WMoN2 (tungsten molybdenum nitride) (space group Pmm2) by LDA => volume per atom 10 Å3/atom
W2MoN3 (tungsten molybdenum nitride) (space group P-6m2), +1% (0001) biaxial strain by GGA-PBE => DOS within ~0.2 eV of E_F 0.541 states/eV per atom, elastic strain energy 4.268 meV/atom, average in-plane stress (tensile positive) 6.144 GPa
KLaTi2O6 (potassium lanthanum titanium oxide) (space group P4/mmm) by HSE => theoretical E_g^dir 3.552 eV
Li6CoMnN4 (space group I222), -1.5% biaxial strain in the (001) plane by PET-OMat-S (machine-learned potential) => elastic strain energy 3.415 meV/atom, average in-plane stress (tensile positive) -4.109 GPa
SrPbTi2O6 (strontium lead titanium oxide) (space group Fm-3m), +2% (001) biaxial strain by MACE-MPA-0 (machine-learned potential) => volume per atom 13 Å3/atom
Ru2CrAg2 intermetallic (space group I4/mmm), under 7.5 GPa pressure by r²SCAN => DOS within ~0.2 eV of E_F 0.935 states/eV per atom
Li2SbOF5 (space group P31), +1.6% (0001) biaxial strain by GGA-PBE => perpendicular strain ε_⊥ along the (0001) normal -0.500 %
CsCu2Br3 (cesium copper bromide) (space group Cmcm) by HSE => theoretical E_gap 3.5 eV; vs observed: optical gap = 3.89 eV (powder, photoluminescence excitation peak at room temperature)
Ba2TiTaO6 (barium titanium tantalum oxide) (space group P4/mmm), -2.4% (100) biaxial strain by GGA-PBE => DOS within ~0.2 eV of E_F 0.200 states/eV per atom
Rb2N2O3Se2S (space group Pm), +1.6% (001) biaxial strain by GGA-PBE (remark: doubtful) => m_e* 1.32 m_e
SrCaTi2O6 (strontium calcium titanium oxide) (space group I-42m) by HSE => theoretical E_g^dir 3.624 eV
Cu3SbSe4 (space group I-42m) by GGA-PBEsol => theoretical E_gap 0.0 eV; vs observed: band gap = 0.3 eV
SiO2 (space group P6222) by RPBE => heat of formation -2.6 eV atom⁻¹; vs observed: SiO2 (low quartz, P3121): formation enthalpy = -910.86 kJ/mol (298.15 K, fluorine combustion calorimetry)
anatase-type SnO2 by GW (G0W0 from PBE) => theoretical E_gap 3.3 eV; vs observed: SnO2 (P42/mnm): band gap = 3.5 eV (n-type electrode)
Pb3TiZr2O9 (lead titanium zirconium oxide) (space group Cmmm), under 12 GPa pressure by r²SCAN => volume per atom 13 Å3/atom
GePb2C2Sn (space group P3m1), on the lattice of GeTa2C2Sn by LDA => DOS within ~0.2 eV of E_F 0.402 states/eV per atom
ScCu2AlO4 (space group P2/m) by GGA-PBE => crystal density 4.679 g/cc, mean distance to the closest neighbouring atom 1.897 Å, lattice parameter a 5.349 Å, lattice constant b 3.065 Å, unit cell dimension c 5.975 Å, cell angle beta (conventional cell) 107.7 °
MnS (manganese sulfide) (space group R-3m), -3.6% (0001) biaxial strain, out-of-plane dimension fixed by PBE+U => largest on-site spin moment 4.434 μB; vs observed: unstrained MnS (α, Fm-3m): ordered moment = 5 μB (for Mn, 4.2 K)
SnWO5 (tin tungsten oxide) (space group Pmm2) by GGA-PBEsol => theoretical E_g^dir 1.367 eV
rhombohedral BaTiO3 (space group R3m), +2% (0001) biaxial strain by GLLB-SC => theoretical E_gap 4.7 eV; vs observed: unstrained BaTiO3 (P4mm): band gap = 3.3 eV
Ru3Al (space group Fm-3m), on the lattice of Cu3Al by LDA => B_0 502 GPa
AuSn3 intermetallic (space group Pm-3m) by PBEsol+D3 (remark: doubtful) => DOS within ~0.2 eV of E_F 0.285 states/eV per atom, avg. Fermi velocity v_F 11.42 10⁵ m/s
CdZnSSe (space group P3m1), on the lattice of HgZnSSe by GGA-PBEsol (remark: without LO-TO splitting) => maximum zone-center phonon frequency (no LO-TO splitting) 313 cm^-1
MgZnSn2O6 (space group R3) by rigid-ion Morse (force field) => lowest q = 0 optical phonon frequency ν_opt (minus sign if imaginary) 142.7 cm^-1
Sb2SSeTe (space group R3m), +1.5% (0001) biaxial strain by PBE+D3(BJ) => perpendicular strain ε_⊥ along the (0001) normal -1.632 %
GdGaSn2 intermetallic (space group I-42d) by PBE+U => heat of formation -0.3 eV atom⁻¹
Ta3NbO10 (tantalum niobium oxide) (space group Amm2) by PET-MAD-S 1.6 (machine-learned potential) => lowest q = 0 optical phonon frequency ν_opt (minus sign if imaginary) 44.57 cm^-1
InAlN2 (indium aluminum nitride) (space group P3m1), +2% (11-20) biaxial strain by GGA-PBEsol (remark: doubtful) => ⟨ε_∞⟩ 6.788
Ga4AlP5 (gallium aluminum phosphide) (space group Cm) by GGA-PBE => volume per atom 21 Å3/atom
In2BiF (space group P4/nmm), -2.4% biaxial strain in the (001) plane, other dimensions held by LDA => DOS within ~0.2 eV of E_F 0.263 states/eV per atom, elastic strain energy 7.361 meV/atom, average in-plane stress (tensile positive) -2.035 GPa
PbAl2HfO6 (lead aluminum hafnium oxide) (space group P4/mmm), under 6 GPa pressure by GGA-PBE => lowest q = 0 optical phonon frequency ν_opt (minus sign if imaginary) -214.8 cm^-1
Sr2HfTiO6 (strontium hafnium titanium oxide) (space group P4mm) by WC (remark: doubtful: it includes the strain energy of another functional's geometry) => heat of formation -3.3 eV atom⁻¹